monoclinic Pb4SSeTe2 [No. 12] by r²SCAN => volume per atom 31 Å^3/atom
rhombohedral La3Mn2Sb3O14 [No. 166], Fe_Mn (8-fold site), 1 of 4 replaced by GGA-PBEsol (remark: doubtful: the run may have ended in a false, metastable or unconverged electronic or spin state) => substitution energy 1.5 eV
monoclinic HfO2 [No. 14], Mg_Hf, 12.5% Mg-doped by rev-vdW-DF2 => calculated max. energy gap near EF 3.825 eV, calculated energy of the lowest unoccupied state relative to the highest occupied state 0.248 eV; vs measured: undoped HfO2 (monoclinic, P21/c): band gap = 6.0 eV (approximate)
tetragonal silver copper aluminum selenide (AgCuAl2Se4) [No. 121], (1 0 0) slab, thickness t = 14.0 Å by HSE => calculated E_gap 1.4 eV
tetragonal yttrium nickel copper arsenide (Y2Ni4CuAs3) [No. 115], Y_i (q = 0), 30-site supercell by HSE => near-Fermi-level density of states (DOS, window half-width ≈ 0.4 eV) 0.327 states/eV per atom
tetragonal MgWRh2 intermetallic [No. 123], (1 1 0) slab, thickness t = 8.1 Å by MS-PBEl (remark: doubtful: it includes the strain energy of another functional's geometry) => γ_surf 2.2 J m-2
Hf4NbC2N3 [I4mm] by PET-OMAD-S (machine-learned potential) => volume per atom 12 Å^3/atom
AcAt3, slab model of the (0001) surface, t ≈ 12 Å, outermost At atoms replaced with Cl by HSE => calculated Eg (direct) 2.856 eV
ZrNbTi6Si8 [P2/m], neutral Ti vacancy (site 1 of 4), 32-atom cell, from the pure elements by HSE (remark: doubtful: it includes the strain energy of another functional's geometry) => formation energy E_f 2.3 eV
BaSr4Au2O8 [I4/mmm] by PBEsol+D3(BJ) => reciprocal of the direction-averaged inverse hole effective mass 1.500 m_0
tetragonal NbPd14Au intermetallic [No. 123], Nb_Pd (q = 0) (site 2 of 5), 32-site supercell by MS1 => near-Fermi-level density of states (DOS, window half-width ≈ 0.4 eV) 0.932 states/eV per atom
trigonal La2AgIn3 intermetallic [No. 156], (11-20) slab, thickness t = 9.8 Å by MGGAC => near-Fermi-level density of states (DOS, window half-width ≈ 0.2 eV) 0.691 states/eV per atom
rhombohedral PbSnSeTe [No. 166], Sb_Te (next to 6 Pb), 1 of 8 replaced by HSE (remark: doubtful) => substitution energy 1.4 eV
tetragonal MoB (1 0 0), thickness t = 7.8 Å by r2SCAN+SOC => vacuum work function 4.4 eV
tetragonal Sr2Au3Ga4Bi intermetallic [No. 115], V_Ga (q = 0) (site 2 of 3), relative to the pure elements, supercell of 30 atoms by r²SCAN => formation energy E_f 1.2 eV
Ba4Mg5La [P4/mmm], (110) surface, 11.8 Å film by GGA-PBEsol => vacuum work function 2.6 eV
orthorhombic Ag2CdSiS4 [No. 31], Hg_Cd, 1 of 4 replaced by HISS => calculated max. energy gap near EF 2.561 eV, calculated energy of the lowest unoccupied state relative to the highest occupied state 2.561 eV; vs measured: undoped Ag2CdSiS4 (Pmn21): band gap = 2.56 eV (powder, diffuse reflectance)
K2NiF4-type Ba2ZrO4 by r²SCAN => calculated E_gap 3.6 eV
SrHN [I4mm], (110) surface, 15.9 Å film by HSE => calculated Eg (direct) 1.902 eV
Rb3AsS4 [I-43m] by GGA-PBEsol => calculated E_gap 2.1 eV
orthorhombic Hg3STe2 (0 1 0) [No. 44], thickness t = 20.1 Å by r²SCAN => mean NN distance 2.654 Å, slab thickness d between the centres of the outermost atoms 18.44 Å, shortest interatomic distance 2.507 Å
monoclinic ordered ZnSe0.5Te0.5 (0 1 0) [No. 8], thickness t = 6.2 Å by HSE => calculated E_gap 2.7 eV; vs measured: bulk ZnSe0.5Te0.5 (alloy, F-43m): band gap = 2.12 eV
perovskite YbVO3 (0 0 1), thickness t = 5.2 Å by GGA-PBEsol => magnetic moment per atom 0.2 μB per atom
tetragonal ordered Ba0.5Sr0.25Ca0.25 [No. 99] by r²SCAN => volume per atom 57 Å^3/atom
trigonal cadmium mercury zinc sulfide (Cd3HgZn2S6) [No. 156], N_S (site 5 of 6), 1 of 18 replaced by r²SCAN => unit cell dimension a 3.971 Å, cell length c 20.05 Å, ⟨dNN⟩ (dopant site, 4-fold coordination) 2.047 Å, change in average atomic volume -2.698 %
monoclinic CoCu4Al5 intermetallic [No. 12], (0 1 0) slab, thickness t = 4.0 Å by HISS (remark: doubtful: it includes the strain energy of another functional's geometry) => γ_surf 1.2 J m-2
orthorhombic MgZn2S2Te [No. 44], Cu_Mg, 1 of 5 replaced by HSE (remark: doubtful: it includes the strain energy of another functional's geometry) => substitution energy 2.3 eV
Pd3Sn2S2 [I213], neutral Sn interstitial, 28-atom cell, from the pure elements by PET-OMat-S (machine-learned potential) => formation energy E_f 1.6 eV
monoclinic zirconium tantalum carbide (Zr3Ta2C5) [No. 12], (1 0 0) slab, thickness t = 14.0 Å by TM => near-Fermi-level density of states (DOS, window half-width ≈ 0.2 eV) 0.411 states/eV per atom
tetragonal Ti2Ir9Ni intermetallic [No. 123], V_Ir (q = 0) (site 3 of 4), 48-site supercell by HISS => near-Fermi-level density of states (DOS, window half-width ≈ 0.4 eV) 0.572 states/eV per atom
rhombohedral niobium molybdenum lead germanide (Nb3Mo3PbGe) [No. 146] by WC => near-Fermi-level density of states (DOS, window half-width ≈ 0.4 eV) 0.487 states/eV per atom
Ti2MnIr2NiAl2 [P-4m2] by TM => near-Fermi-level density of states (DOS, window half-width ≈ 0.4 eV) 0.456 states/eV per atom